Computed values

r²SCAN run on DyCuW2O8 [P-1] (remark: 4f levels left out) finished: computed band gap = 1.32 eV
HSE06 run on Bi1.5Tb0.5S3 [Pnma], random mixed crystal (remark: 4f levels left out) finished: computed band gap = 2.15 eV
HSE06 run on LaLu0.5Sc0.5O3 [Pnma], random alloy finished: computed band gap = 5.96 eV
r2SCAN+rVV10 run on rock-salt SnSe [Fm-3m] finished: computed band gap = 0.00 eV [experiment: SnSe (orthorhombic (GeS-type, Pnma)): band gap = 0.99 eV (single crystal, 20 K, x-polarised optical absorption)]
HSE06 run on GaP0.969N0.031 [F-43m], random mixed crystal finished: computed band gap = 2.24 eV
HSE06 run on Si1.875Fe1.125N4 [P6_3/m], random mixed crystal finished: computed band gap = 0.35 eV
HSE06 run on SrMo0.25Fe0.75O3 [P4/mmm], random mixed crystal finished: computed band gap = 1.13 eV
r²SCAN run on SmCuP2 (samarium copper phosphide) [I4/mmm] (remark: 4f levels left out) finished: computed band gap = 0.00 eV
HSE06 run on ZnSn0.5Ge0.5P2 [I-42d], random mixed crystal finished: computed band gap = 1.85 eV
HSE06 run on Al0.892Ga0.108P [F-43m], random mixed crystal finished: computed band gap = 2.28 eV
HSE06 run on AgGaTe1.8S0.2 [I-42d], random mixed crystal finished: computed band gap = 1.25 eV
HSE06 run on Ni0.625Co0.375O [Fm-3m], random mixed crystal finished: computed band gap = 3.80 eV
r²SCAN run on Ti4CN3 [P2/c] finished: computed band gap = 0.00 eV
HSE06 run on BaMo0.5Zr0.5(PO4)2 [P-1], random mixed crystal finished: computed band gap = 2.06 eV
HSE06 run on SrSi0.375Ge0.625O3 [C2/c], random alloy finished: computed band gap = 5.51 eV
HSE06 run on CuSc0.9Ga0.1O2 [R-3m], random alloy finished: computed band gap = 3.60 eV